First-principles data

According to MACE-MPA-0 (machine-learned potential), antifluorite Mg2Sn (Fm-3m) has a G_Hill of 21.94 GPa, a Young's modulus (Voigt–Reuss–Hill average) of 56.41 GPa, an elastic stiffness c11 of 67.92 GPa, an elastic stiffness c12 of 31.75 GPa, an elastic stiffness c44 of 24.97 GPa and a Hill-averaged Poisson ratio of 0.285. Measurements on it find a shear modulus of 34.2 GPa (Voigt average from measured stiffnesses), a C11 of 82 GPa, a C12 of 20.8 GPa and a C44 of 36.6 GPa.
According to MACE-MPA-0 (machine-learned potential), orthorhombic CaCd2ZnO4 (Amm2) has a G_Hill of 19.86 GPa and a Young's modulus (Voigt–Reuss–Hill average) of 55.31 GPa.
According to MACE-MPA-0 (machine-learned potential), monoclinic CoPt3Ge2Si2 (Pm) has a G_Hill of 63.78 GPa, a Young's modulus (Voigt–Reuss–Hill average) of 170.4 GPa, a Hill-averaged Poisson ratio of 0.336, a polycrystalline longitudinal elastic wave velocity vl of 4.705 km/s, a polycrystalline shear wave velocity of 2.340 km/s and a Debye temperature (elastic) of 316.5 K.
At the PBEsol level, WZ AlAs shows a G_Hill of 37.84 GPa, a Young's modulus (Voigt–Reuss–Hill average) of 96.67 GPa, an elastic stiffness c11 of 128.2 GPa, an elastic stiffness c12 of 50.61 GPa and an elastic stiffness c13 of 36.73 GPa. In the lab, AlAs (F-43m) shows a shear modulus of 44 GPa and a Young's modulus of 116 GPa.
At the PET-OMat-S (machine-learned potential) level, HgBe4Te5 (I-4) shows a G_Hill of 29.79 GPa, a Young's modulus (Voigt–Reuss–Hill average) of 74.90 GPa, an elastic stiffness c11 of 84.35 GPa, an elastic stiffness c12 of 30.63 GPa, an elastic stiffness c13 of 37.78 GPa and an elastic stiffness c33 of 81.09 GPa.
According to PBE, cubic PbTiO3 (Pm-3m) has a G_Hill of 92.29 GPa, a Young's modulus (Voigt–Reuss–Hill average) of 235.0 GPa, an elastic stiffness c11 of 281.5 GPa, an elastic stiffness c12 of 118.4 GPa and an elastic stiffness c44 of 100.2 GPa. As measured, it has a C11 of 234 GPa (cubic paraelectric, 783 K) and a C44 of 62 GPa (cubic paraelectric, 783 K). As measured, PbTiO3 (P4mm) has a Young's modulus of 81 GPa (298 K).
According to MACE-MPA-0 (machine-learned potential), Sn2Ge5C (P3m1) has a G_Hill of 31.22 GPa, a Young's modulus (Voigt–Reuss–Hill average) of 80.63 GPa, an elastic stiffness c11 of 103.2 GPa, an elastic stiffness c12 of 43.48 GPa, an elastic stiffness c13 of 41.05 GPa and an elastic stiffness c33 of 123.6 GPa.
According to GFN1-xTB (tight binding), zinc-blende GaN (F-43m) has a G_Hill of 54.50 GPa, a Young's modulus (Voigt–Reuss–Hill average) of 137.8 GPa, an elastic stiffness c11 of 147.6 GPa, an elastic stiffness c12 of 72.42 GPa and an elastic stiffness c44 of 69.91 GPa. In the lab, GaN (F-43m) shows a C11 of 285 GPa (4.7 K, picosecond acoustics). In the lab, GaN (F-43m) shows a Young's modulus of 293 GPa (film, Berkovich nanoindentation), a C12 of 149 GPa (film, 515 nm, 295 K, surface Brillouin scattering) and a C44 of 157.7 GPa (film, 515 nm, 295 K, surface Brillouin scattering). In the lab, GaN (P63mc) shows a shear modulus of 120 GPa (isotropic average).
At the SevenNet-l3i5 (machine-learned potential) level, FeCoPt2B4 (Pm) (remark: doubtful: it relaxed to a cell whose proportions differ from the given one's by over 8%) shows a G_Hill of 64.53 GPa and a Young's modulus (Voigt–Reuss–Hill average) of 178.6 GPa.
At the SevenNet-l3i5 (machine-learned potential) level, monoclinic RuCo2NiSi8 (P2/m) shows a G_Hill of 21.40 GPa and a Young's modulus (Voigt–Reuss–Hill average) of 61.49 GPa.
At the GFN1-xTB (tight binding) level, hexagonal GaAs (P6_3/mmc) shows a G_Hill of 15.81 GPa, a Young's modulus (Voigt–Reuss–Hill average) of 43.89 GPa, an E − EZB of 256.0 meV per atom, a Hill-averaged Poisson ratio of 0.388, a polycrystalline longitudinal elastic wave velocity vl of 3.771 km/s and a polycrystalline shear wave velocity of 1.615 km/s. In experiments on GaAs (F-43m), the shear modulus is 46.6 GPa, the Young's modulus is 118 GPa, the Poisson's ratio is 0.244 (isotropic average of measured elastic constants), the longitudinal speed of sound is 5.24 km/s and the transverse speed of sound is 3.35 km/s (single crystal, 300 K, piezoelectrically active shear mode).
According to LDA, tetragonal ScPO4 (I-4) has a G_Hill of 16.21 GPa, a Young's modulus (Voigt–Reuss–Hill average) of 46.09 GPa, an elastic stiffness c11 of 123.2 GPa, an elastic stiffness c12 of 78.53 GPa and an elastic stiffness c13 of 91.05 GPa.
According to SevenNet-0 (machine-learned potential), TiCo2Be (Fm-3m) has a G_Hill of 71.87 GPa, a Young's modulus (Voigt–Reuss–Hill average) of 189.2 GPa, an elastic stiffness c11 of 238.5 GPa, an elastic stiffness c12 of 138.4 GPa, an elastic stiffness c44 of 91.57 GPa and a Hill-averaged Poisson ratio of 0.316.
At the MACE-MPA-0 (machine-learned potential) level, CaHfPd4P4 (C2/m) shows a G_Hill of 22.04 GPa, a Young's modulus (Voigt–Reuss–Hill average) of 61.86 GPa, a Hill-averaged Poisson ratio of 0.403, a polycrystalline longitudinal elastic wave velocity vl of 4.159 km/s, a polycrystalline shear wave velocity of 1.676 km/s and a Debye temperature (elastic) of 223.1 K.
At the SevenNet-l3i5 (machine-learned potential) level, Cu2Co3Ni3 (P-4m2) shows a G_Hill of 80.75 GPa, a Young's modulus (Voigt–Reuss–Hill average) of 214.0 GPa, an elastic stiffness c11 of 266.6 GPa, an elastic stiffness c12 of 185.5 GPa, an elastic stiffness c13 of 170.3 GPa and an elastic stiffness c33 of 253.4 GPa.
At the r2SCAN level, tetragonal Ba2HfZrO6 (P4/mmm) shows a G_Hill of 104.8 GPa, a Young's modulus (Voigt–Reuss–Hill average) of 260.1 GPa, an elastic stiffness c11 of 329.7 GPa, an elastic stiffness c12 of 86.06 GPa and an elastic stiffness c13 of 86.04 GPa.
According to SevenNet-l3i5 (machine-learned potential), rhombohedral Ti2S3Te (R-3m) has a G_Hill of 19.52 GPa, a Young's modulus (Voigt–Reuss–Hill average) of 51.18 GPa, an elastic stiffness c11 of 62.42 GPa, an elastic stiffness c12 of 29.53 GPa, an elastic stiffness c13 of 36.38 GPa and an elastic stiffness c33 of 83.15 GPa.
At the PET-MAD-S 1.6 (machine-learned potential) level, cubic Li3NbS4 (P-43m) shows a G_Hill of 3.51 GPa, a Young's modulus (Voigt–Reuss–Hill average) of 9.57 GPa, an elastic stiffness c11 of 26.17 GPa, an elastic stiffness c12 of 4.30 GPa, an elastic stiffness c44 of 1.23 GPa and a Hill-averaged Poisson ratio of 0.362.
According to MACE-MPA-0 (machine-learned potential), trigonal CoAg3Cu2Sn6 (P-3m1) has a G_Hill of 15.97 GPa, a Young's modulus (Voigt–Reuss–Hill average) of 44.17 GPa, an elastic stiffness c11 of 80.01 GPa, an elastic stiffness c12 of 64.30 GPa, an elastic stiffness c13 of 47.23 GPa and an elastic stiffness c33 of 89.55 GPa.
According to PET-OMat-S (machine-learned potential), In3Ga4AlAs8 (Pm) has a G_Hill of 31.30 GPa and a Young's modulus (Voigt–Reuss–Hill average) of 78.97 GPa.
According to SevenNet-l3i5 (machine-learned potential), orthorhombic GaVO4 (Cmmm) has a G_Hill of 76.13 GPa and a Young's modulus (Voigt–Reuss–Hill average) of 199.4 GPa.
According to PET-OMat-S (machine-learned potential), orthorhombic MnFe2Co2Ni7 (Pmmm) has a G_Hill of 89.47 GPa, a Young's modulus (Voigt–Reuss–Hill average) of 229.3 GPa, a Hill-averaged Poisson ratio of 0.281, a polycrystalline longitudinal elastic wave velocity vl of 5.822 km/s, a polycrystalline shear wave velocity of 3.211 km/s and a Debye temperature (elastic) of 477.7 K.
According to EAM (force field), Mo3Al (Fm-3m) has a G_Hill of 75.12 GPa, a Young's modulus (Voigt–Reuss–Hill average) of 196.7 GPa, an elastic stiffness c11 of 271.9 GPa, an elastic stiffness c12 of 121.9 GPa, an elastic stiffness c44 of 75.20 GPa and a Hill-averaged Poisson ratio of 0.309.
At the CHGNet 0.3.0 (machine-learned potential) level, cubic Fe3Sn (Pm-3m) shows a G_Hill of 30.02 GPa, a Young's modulus (Voigt–Reuss–Hill average) of 82.37 GPa, an elastic stiffness c11 of 132.2 GPa, an elastic stiffness c12 of 94.71 GPa, an elastic stiffness c44 of 41.20 GPa and a Hill-averaged Poisson ratio of 0.372.